Calculated properties

compound & symmetry & theory & result & measured \\
\hline
Rb5P2Br2 & Cmce & hybrid DFT (HSE06) & theoretical E_g (direct) 0.74 eV & - \\
Ca6 N3 Se1 & P2_1/m & hybrid DFT (HSE06) & theoretical E_g (direct) 1.41 eV & - \\
KMnH2Cl8 & P-1 & hybrid DFT (HSE06) & theoretical E_g (direct) 1.34 eV & - \\
Ag1 As1 O4 Zn1 & I-4 & GW (G0W0@r2SCAN) & theoretical E_g (direct) 4.43 eV; quasi-particle pole strength at the valence band top 0.77; Z factor at the conduction band edge 0.83; theoretical electronic band gap E_g with SOC included 3.73 eV; theoretical direct band gap with SOC 4.37 eV & - \\
Bi1 La3 O6 & R-3 & GW (G0W0@r2SCAN) & theoretical E_g (direct) 4.40 eV; theoretical electronic band gap E_g with SOC included 4.00 eV; theoretical direct band gap with SOC 4.05 eV & - \\
double perovskite lanthanum magnesium titanate & - & GW (G0W0@r2SCAN) & theoretical E_g (direct) 5.23 eV; theoretical electronic band gap E_g with SOC included 5.21 eV; theoretical direct band gap with SOC 5.21 eV & - \\
Al1 La3 S7 Zn1 & P6_3 & GW (G0W0@r2SCAN) & theoretical E_g (direct) 3.91 eV; theoretical electronic band gap E_g with SOC included 3.66 eV; theoretical direct band gap with SOC 3.86 eV & - \\
ordered CuIn0.5Ga0.5Te2 & I-42m & GW (G0W0@HSE06) & theoretical E_g (direct) 1.09 eV; theoretical electronic band gap E_g with SOC included 0.93 eV; theoretical direct band gap with SOC 0.93 eV & CuIn0.5Ga0.5Te2 (alloy, I-42d): band gap = 1.27 eV (film, optical absorption) \\